MgCdSi$_{2}$As$_{4}$ in I$\bar{4}$; DFT (PBEsol); calculated density 4.340 g/cm³; mean NN distance 2.428 Å; unit cell dimension a 5.901 Å; cell length c 10.82 Å; mean bond length between the Mg site and its 4 nearest neighbours 2.603 Å
hexachlorobenzene (C$_{6}$Cl$_{6}$), biaxially strained by +1% in the (100) plane; rVV10; computed lowest direct bandgap 3.112 eV
ZnCN$_{2}$ in P6$_{3}$/mmc; DFT (PBEsol) (remark: without LO-TO splitting); highest phonon wavenumber at q = 0 (without LO–TO splitting) 2224 1/cm
Hf$_{4}$CN in I$\bar{4}$m2; DFT (r2SCAN); atomic volume 15.9 Å³/atom
In$_{4}$HgSe$_{3}$ in P2/c; DFT (PBEsol); computed energy band gap 0.00 eV
Mg$_{3}$HfRh$_{8}$ in P3m1; hybrid DFT (HSE06) (remark: doubtful: it includes the strain energy of another functional's geometry); ΔE$_{f}$ -0.50 eV atom⁻¹
Mo$_{5}$Re in C2/m; DFT (r2SCAN); mean bond length between the Re site and its 8 nearest neighbours 2.723 Å
Sb$_{6}$MoO$_{12}$ in R$\bar{3}$; DFT (PBEsol); Debye temperature from elastic constants 234.0 K
TaB in Cmcm, +1% biaxial strain in the (001) plane; DFT (r2SCAN); unit cell dimension a 3.315 Å; cell length b 8.780 Å; cell length c 3.139 Å; calculated density 13.94 g/cm³; mean NN distance 2.143 Å; smallest first-neighbour distance of tantalum 2.405 Å [experimental value: TaB (Cmcm): a = 3.279, b = 8.67, c = 3.155 Å (polycrystal, X-ray diffraction, on the paper's own axes); unstrained TaB (Cmcm): density 14.28 g/cm³]
YGaCl$_{6}$ in R$\bar{3}$; SevenNet-0 (machine-learned potential); frequency of the lowest Γ-point optical mode (negative values denote imaginary frequencies) 81.42 1/cm
Ti2CrCN2 in Fmm2, at 12 GPa; r²SCAN+rVV10; magnetic moment 0.00 Bohr magnetons per atom
C$_{16}$H$_{11}$ClO in P1; TM; harmonic average of the effective mass of holes over crystal directions 2.713 mₑ
ScAl$_{3}$N$_{4}$ in R3m, biaxially strained by -2.25% in the (11$\bar{2}$0) plane; mBJ (remark: doubtful); harmonic average of the effective mass of holes over crystal directions 1.159 mₑ
Cd$_{2}$Zn$_{3}$Ga$_{3}$ in R32; hybrid DFT (HSE06); ΔE$_{f}$ 0.09 eV atom⁻¹
Ru$_{2}$NiAl in Fm$\bar{3}$m, biaxially strained by +0.5% in the (001) plane; DFT (PBEsol); computed energy band gap 0.00 eV
SiC2N4 in Pn-3m, +1% biaxial strain in the (001) plane; mBJ (remark: doubtful); harmonic average of the effective mass of holes over crystal directions 1.125 mₑ
HfRh$_{5}$ in Cmmm; PET-OMAD-S (machine-learned potential) (remark: without LO-TO splitting); highest phonon wavenumber at q = 0 (without LO–TO splitting) 215 1/cm
SrB6 in Pm-3m, -0.75% uniaxial strain along [110]; DFT (PBEsol); atomic volume 10.3 Å³/atom
rock-salt ZnTe in Fm$\bar{3}$m; DFT (r2SCAN); ΔE$_{f}$ -0.23 eV atom⁻¹ [experimental value: ZnTe (F-43m): formation enthalpy -117.57 kJ/mol]
C$_{18}$H$_{10}$S$_{4}$ in P$\bar{1}$, under an applied pressure of 8 GPa; evGW0@r²SCAN; computed energy band gap 1.29 eV
AuScSe$_{2}$ in P3m1, lattice fixed to that of AgScSe$_{2}$; DFT (PBEsol); harmonic average of the effective mass of holes over crystal directions 0.261 mₑ
Ba2SrRu3O9 in R-3m; DFT (PBEsol); atomic volume 13.1 Å³/atom
CuIn$_{2}$AsSe$_{2}$ in I$\bar{4}$m2; hybrid DFT (HSE06); ΔE$_{f}$ -0.51 eV atom⁻¹
CsRbCu$_{2}$F$_{6}$ in I422, under an applied pressure of 6 GPa; DFT (r2SCAN); calculated density 5.655 g/cm³; relative volume change -11.88 %
HfMnIrSn in F$\bar{4}$3m; PBE0; computed lowest direct bandgap 2.504 eV
HfCl$_{4}$ in P2/c; HSE06@PBE; computed energy band gap 5.40 eV
C$_{13}$H$_{6}$F$_{4}$O$_{4}$Te in P2$_{1}$2$_{1}$2$_{1}$; vdW-DF3-opt1; electron band mass 3.51 mₑ
KSnTe2 in I4/mcm; hybrid DFT (HSE06) (remark: doubtful: it includes the strain energy of another functional's geometry); ΔE$_{f}$ -0.60 eV atom⁻¹
CBr$_{2}$Se$_{4}$ in Pna2$_{1}$, under an applied pressure of 0.5 GPa; rVV10 (remark: without LO-TO splitting); highest phonon wavenumber at q = 0 (without LO–TO splitting) 833 1/cm
BiNbO$_{4}$ in I4$_{1}$/amd; DFT (r2SCAN); harmonic average of the effective mass of holes over crystal directions 0.642 mₑ; G$_{VRH}$ 35.20 GPa; VRH Young's modulus 96.56 GPa; c$_{11}$ 214.6 GPa; c$_{12}$ 57.68 GPa
Ru$_{2}$Co$_{2}$Ag in I4mm; DFT (PBEsol); frequency of the lowest Γ-point optical mode (negative values denote imaginary frequencies) 95.46 1/cm
CoPd$_{7}$ in Fm$\bar{3}$m, lattice fixed to that of CoFe$_{7}$; DFT (PBEsol); N(E) within ~0.2 eV of E$_{F}$ 1.219 states/eV per atom; near-E$_{F}$ spin polarization -22.21 %; G$_{VRH}$ 231.9 GPa; VRH Young's modulus 642.3 GPa; c$_{11}$ 1084 GPa; c$_{12}$ 849.8 GPa